ZrGe3O8 [C222], on the lattice of ZrTi3O8
functional: HSEsol
computed minimum direct band gap: 3.529 eV

rhombohedral TaCr3Tl2O8 [R-3m, #166]
functional: PBE+U
volume per atom: 14.0 Å3/atom

rhombohedral AlZr3Hf2 [R32, #155]
functional: PET-OMat-S (machine-learned potential)
remark: without LO-TO splitting
ω_max(Γ): 292 cm⁻¹

rock salt GeS [Fm-3m, #225]
functional: PET-MAD-S 1.6 (machine-learned potential)
volume per atom: 19.9 Å3/atom
experimental value: GeS (Pnma): volume 20.54 Å³/atom (diffraction)

ScCl3, nanosheet
functional: DFT (PBEsol)
mean in-plane stiffness (2D Young's modulus): 18.92 N/m

rhombohedral TaMn3Li2O8 [R-3m, #166]
functional: PBE+U
magnetization M: 0.00 Bohr magnetons per atom

orthorhombic PdPt3Si4 [Pmc2_1, #26], under uniaxial strain of -1.5% in the [100] direction, other dimensions fixed
functional: DFT (PBE)
DOS near EF (about ±0.4 eV): 0.250 states/eV per atom

monoclinic Y2GeSiO7 [Cm, #8], uniaxial [001] strain of -0.75%
functional: HSE06@PBE
computed minimum direct band gap: 6.161 eV

spinel Ge3N4
functional: DFT-LDA
computed minimum direct band gap: 2.150 eV

full-Heusler AlFe2Nb, under biaxial strain of -0.75% in the (001) plane
functional: DFT (PBE)
elastic strain energy: 2.193 meV atom⁻¹
average in-plane stress (tensile positive): -3.311 GPa

tetragonal Rh2LiSi2 [P4/mbm, #127]
functional: PW91
formation energy from the elements: -0.74 eV per atom

MoWS4, nanosheet, biaxial strain ε∥ = -0.5%
functional: HSE06 hybrid DFT
ionization potential: 6.22 eV

rhombohedral ScLaO3 [R-3c, #167], under 6 GPa
functional: DFT (PBE)
hole effective mass (harmonic mean over directions): 0.832 m_0

Ti3Si3N8 [Pm]
functional: DFT (PBE)
hole effective mass (harmonic mean over directions): 1.274 m_0

monoclinic Sn3Si2C3 [Pm, #6]
functional: DFT (PBEsol)
calculated density: 5.518 g/cc
avg. NN distance rNN: 1.921 angstrom
unit-cell parameter a: 5.226 angstrom
cell parameter along the b axis: 3.603 angstrom
unit cell dimension c: 7.166 angstrom
β (conventional cell): 91.02 deg

Zr10AlGaPb6 [P-31m]
functional: PET-MAD-S 1.6 (machine-learned potential)
C44: 53.74 GPa
νH: 0.233
longitudinal sound speed in the polycrystalline material: 4.261 km s⁻¹
transverse sound velocity vt of the polycrystalline aggregate: 2.514 km s⁻¹
θD^el: 294.6 K